Simulation summary

At the PBEsol level, antifluorite K₂Te shows a volume of 44 Å^3/atom. When K2Te (Fm-3m) is measured, the volume is 45.15 Å³/atom (diffraction).
At the HSE06 level, Zr₃Al (#221) shows a volume of 21 Å^3/atom. Experiment gives it a volume of 21.18 Å³/atom (diffraction).
At the r²SCAN level, C15 LuFe₂ (#227) shows a volume of 16 Å^3/atom.
At the HSEsol level, cyanospinel K₂Hg(CN)₄ shows a volume of 24 Å^3/atom. Experiment gives it a volume of 23.61 Å³/atom (diffraction).
According to PBE, Re₂O₇ (#19) (remark: it relaxed far from the starting structure) has a volume of 17 Å^3/atom. As measured, it has a volume of 14.38 Å³/atom (diffraction).
According to vdW-DF-cx, RbPb₂Cl₅ (#14) has a volume of 28 Å^3/atom.
At the HSEsol level, dioptase (CuSiO₃·H₂O) shows a volume of 10 Å^3/atom. When it is measured, the volume is 9.99 Å³/atom (diffraction).
At the vdW-DF2 level, Sm2Ti2O5S2 (I4/mmm) shows a volume of 16 Å^3/atom. When Sm2Ti2O5S2 (I4/mmm) is measured, the volume is 15.22 Å³/atom (diffraction).
According to vdW-DF3-opt2, RhGa3 (P42/mnm) has a volume of 18 Å^3/atom. Measurements on RhGa3 (Cmc21) find a volume of 15.56 Å³/atom (diffraction).
According to PBE, ThOSe (#129) has a volume of 19 Å^3/atom. When it is measured, the volume is 18.88 Å³/atom (100 K, diffraction).
According to r²SCAN, Ni₃B (#62) has a volume of 9 Å^3/atom. As measured, it has a volume of 9.48 Å³/atom (293 K, diffraction).
At the SCAN level, beta-SrCN2 (R-3m) shows a volume of 17 Å^3/atom. Measurements on SrCN2 (R-3m) find a volume of 17.12 Å³/atom (293 K, diffraction).
At the r2SCANh level, antifluorite Rb₂O shows a volume of 25 Å^3/atom. In the lab, it shows a volume of 25.52 Å³/atom (diffraction).
According to r²SCAN, rock-salt BaO (Fm-3m) has a volume of 21 Å^3/atom.
According to revPBE+D3, Ba2GdNbO6 (I4/m) has a volume of 15 Å^3/atom. Experimentally, it has a volume of 15.33 Å³/atom (diffraction).
At the vdW-DF3-opt2 level, InI (#63) shows a volume of 36 Å^3/atom. Measurements on it find a volume of 37.20 Å³/atom (diffraction).
At the r²SCAN level, FeOCl (#59) shows a volume of 17 Å^3/atom. In the lab, FeOCl (Pmmn) shows a volume of 16.47 Å³/atom (diffraction).
At the B3LYP level, CrOCl (#59) (remark: it relaxed far from the starting structure) shows a volume of 24 Å^3/atom.
At the HSEsol level, orthorhombic Ruddlesden–Popper La₄Ni₃O₁₀ (#64) shows a volume of 12 Å^3/atom. As measured, it has a volume of 12.16 Å³/atom (diffraction).
At the r²SCAN level, EuB6 (Pm-3m) shows a volume of 10 Å^3/atom. As measured, it has a volume of 10.51 Å³/atom (diffraction).
At the PBE+U level, CaV₂O₆ (#12) (remark: it relaxed far from the starting structure) shows a volume of 16 Å^3/atom.
At the rev-vdW-DF2 level, CsPbI₂Br (#62) shows a volume of 45 Å^3/atom. Experiment gives CsPbI2Br (P21/m) a volume of 48.16 Å³/atom (295 K, diffraction).
At the HSEsol level, NaYbS2 (R-3m) shows a volume of 21 Å^3/atom. In the lab, it shows a volume of 21.68 Å³/atom (293 K, diffraction).
According to r2SCAN0, Ru3Sn7 (Im-3m) has a volume of 20 Å^3/atom. Measurements on it find a volume of 20.46 Å³/atom (293 K, diffraction).